When hexagonal Sr2BaCl6 (P-6) is calculated with SCAN, the computed bandgap is 5.11 eV.

We ran r2SCAN on tetragonal GaCo3Mn3Ge (P4mm) and found that its computed bandgap is 0.00 eV.

When trigonal AlGaNP (P3m1) (biaxially strained by +1.6% in the (0001) plane, cell otherwise fixed) is calculated with SevenNet-l3i5 (machine-learned potential) (remark: without LO-TO splitting), the highest-frequency Γ mode without LO–TO splitting is 609 1/cm.

When rhombohedral Ti2NiMgO6 (R3) (under 7.5 GPa pressure) is calculated with revPBE, the largest atomic spin magnetic moment is 1.493 μ_B.

When hcp elemental tantalum is calculated with LDA, the DOS within ~0.2 eV of EF is 1.222 states/eV per atom and the average electron speed at the Fermi level is 5.143 10⁵ m/s.

We ran LDA on Mg2CdZn5O8 (Cm) (-1% biaxial strain in the (001) plane) and found that its computed bandgap is 0.98 eV.

We ran TASK on niningerite (magnesium monosulfide) (biaxial ε∥ = +1.5%, (111) plane) and found that its reciprocal of the direction-averaged inverse hole effective mass is 0.579 m₀.

We ran r2SCAN on HfWSiPd (Pmmm) (on the lattice of HfWSiGe) and found that its DOS within ~0.2 eV of EF is 0.593 states/eV per atom and its average electron speed at the Fermi level is 3.562 10⁵ m/s.

We ran PBEsol on orthorhombic Nb2AlScO8 (C222) (biaxial ε∥ = +3.6%, (010) plane) (remark: doubtful) and found that its CBM effective mass is 0.49 m₀.

When monoclinic Cu2AuAsSe3S (Cm) (uniaxial strain ε = +3% along [001]) is calculated with PBE, the mean ε_trans is -1.164 %.

When trigonal MoZrCN (P3m1) is calculated with vdW-DF2, the computed bandgap is 0.00 eV.

We ran MACE-MPA-0+D3(BJ) (machine-learned potential) on monoclinic ordered Ge0.25Si0.75O2 (C2) (biaxial ε∥ = +1%, (001) plane) and found that its cell volume per atom is 14.5 Å³/atom.

When cubic NiCdO2 (Fd-3m) is calculated with MACE-MPA-0 (machine-learned potential), the polycrystalline shear modulus in the Voigt-Reuss-Hill approximation is 80.44 GPa, the VRH Young's modulus is 209.0 GPa, the stiffness matrix element C11 is 281.0 GPa, the stiffness matrix element C12 is 119.8 GPa, the stiffness matrix element C44 is 80.36 GPa and the Poisson's ratio (Voigt–Reuss–Hill average) is 0.299.

When rock-salt ScSb (Fm-3m) is calculated with MACE-MPA-0 (machine-learned potential), the cell volume per atom is 25.6 Å³/atom. As measured, it has a volume of 25.05 Å³/atom (diffraction).

We ran r2SCAN on monoclinic MoW2GeSi5 (Cm) (biaxial ε∥ = +1%, (001) plane) and found that its d_max from W to its first coordination shell is 2.688 Å and its (001) out-of-plane strain is -0.332 %.

We ran PET-MAD-S 1.6 (machine-learned potential) on trigonal V3WAs4 (P-3m1) and found that its cell volume per atom is 15.2 Å³/atom.

When CsAgF3 (I4/mcm) (+2.4% biaxial strain in the (001) plane) is calculated with CHGNet 0.3.0 (machine-learned potential), the cell volume per atom is 20.2 Å³/atom. Measurements on unstrained CsAgF3 (I4/mcm) find a volume of 17.94 Å³/atom (diffraction).

When trigonal Mg3SiGe2N6 (P31m) (P31m chemical order, 33% hetero-pairs) is calculated with PBEsol, the ρ is 3.942 g/cc, the avg. NN distance rNN is 1.838 Å, the cell parameter a is 5.487 Å and the cell parameter along the c axis is 10.67 Å.

When hexagonal Zr2N2S (P63/mmc) is calculated with PET-MAD-S 1.6+D3(BJ) (machine-learned potential), the cell volume per atom is 14.4 Å³/atom. When it is measured, the volume is 14.47 Å³/atom (diffraction).

We ran PBEsol on CaLa2TiO6 (P21/c) (+1.5% uniaxial strain along [010]) and found that its ΔE vs. the undeformed cell is 1.280 meV atom⁻¹ and its uniaxial stress (tension positive) is 2.213 GPa.

When CrHI (P63/mmc) is calculated with SevenNet-0 (machine-learned potential), the bulk modulus B0 is 31 GPa.

We ran PBE+D3(BJ) on Hg2Sb2Te5 (P-3m1) (+2% biaxial strain in the (0001) plane, other dimensions held) and found that its avg. NN distance rNN is 3.057 Å, its shortest Hg–neighbor distance in the first coordination shell is 3.057 Å and its d_max from Hg to its first coordination shell is 3.087 Å.

We ran PBE on Mo (Fm-3m) and found that its cell volume per atom is 16.2 Å³/atom. As measured, Mo (Im-3m) has a volume of 15.58 Å³/atom (diffraction).

When hexagonal CrLaGe3 (P63/mmc) (biaxial ε∥ = -3%, (10-10) plane) is calculated with PBEsol, the cell parameter along the c axis is 5.482 Å, the ρ is 7.710 g/cc, the avg. NN distance rNN is 2.545 Å, the shortest Ge–neighbor distance in the first coordination shell is 2.423 Å, the d_max from Ge to its first coordination shell is 2.620 Å and the (10-10) out-of-plane strain is 1.683 %. Measurements on unstrained CrLaGe3 (P63/mmc) find a = 6.176, c = 5.745 Å (295 K, neutron powder diffraction).